{"compound": "CaFI (11-20) surface", "space_group": "P6_3/mmc, hexagonal", "system": "5.5 Å film", "method": "r2SCAN+D3(BJ)", "remark": "doubtful: it includes the strain energy of another functional's geometry", "surface energy per unit area [J/m^2]": 0.19}
{"compound": "zinc-blende GaP", "space_group": "F-43m", "system": "(110) surface, 11.5 Å film", "method": "RPBE", "E_vac − E_CBM [eV]": 4.00, "expt.": "electron affinity 3.45 eV (single crystal, (110) face, cleaved surface, approximate preliminary value, photoemission)"}
{"compound": "In4GaP5", "space_group": "Imm2", "method": "PBE0@PBE", "theoretical band gap E_g [eV]": 2.09, "expt.": "Ga0.2In0.8P (alloy, F-43m): band gap 1.54 eV (single crystal, 300 K, direct, absorption)"}
{"compound": "SnSiO4", "space_group": "Cmmm", "system": "(010) surface, 12.9 Å film", "method": "DFT (LDA)", "ionization potential (IP) [eV]": 7.59}
{"compound": "ordered LiBiSe1.5S0.5 (100) surface", "space_group": "Imm2, orthorhombic", "system": "14.0 Å film", "method": "DFT (LDA)", "E_vac − E_CBM [eV]": 4.39}
{"compound": "P2TaV (100) surface", "space_group": "Imm2, orthorhombic", "system": "6.4 Å film", "method": "DFT-PBE", "mean density of states in a window of roughly ±0.2 eV centred on E_F [states/eV per atom]": 0.793}
{"compound": "Be2CoMn (110) surface", "space_group": "Fm-3m, cubic", "system": "5.6 Å film", "method": "optB88-vdW", "remark": "doubtful: it includes the strain energy of another functional's geometry", "surface energy per unit area [J/m^2]": 2.74}
{"compound": "Li2O2Pd (010) surface", "space_group": "Immm, orthorhombic", "system": "5.7 Å film", "method": "DFT-PBE", "E_vac − E_CBM [eV]": 3.13}
{"compound": "SiO2 (silicon(IV) oxide)", "space_group": "Pna2_1, orthorhombic", "method": "PET-MAD-S 1.6 (machine-learned potential)", "mean atomic volume [Å3/atom]": 14.6, "expt.": "SiO2 (P3121): volume 12.58 Å³/atom (diffraction)"}
{"compound": "C3NTi4", "space_group": "Pm-3m, cubic", "system": "substitutional sulfur on the carbon site (S_C), 1 in 12", "method": "vdW-DF", "remark": "doubtful: it includes the strain energy of another functional's geometry", "substitutional energy [eV]": 0.33}
{"compound": "NbMoAs2", "space_group": "P-6m2", "system": "(11-20) surface, 9.5 Å film", "method": "DFT-PBEsol", "surface energy per unit area [J/m^2]": 1.43}
{"compound": "Al4F3N3 (100) surface", "space_group": "C2, monoclinic", "system": "12.3 Å film", "method": "DFT-PBE", "⟨d_NN⟩ [Å]": 1.866, "film thickness (nucleus to nucleus) [Å]": 11.60, "shortest interatomic distance d_min [Å]": 1.800}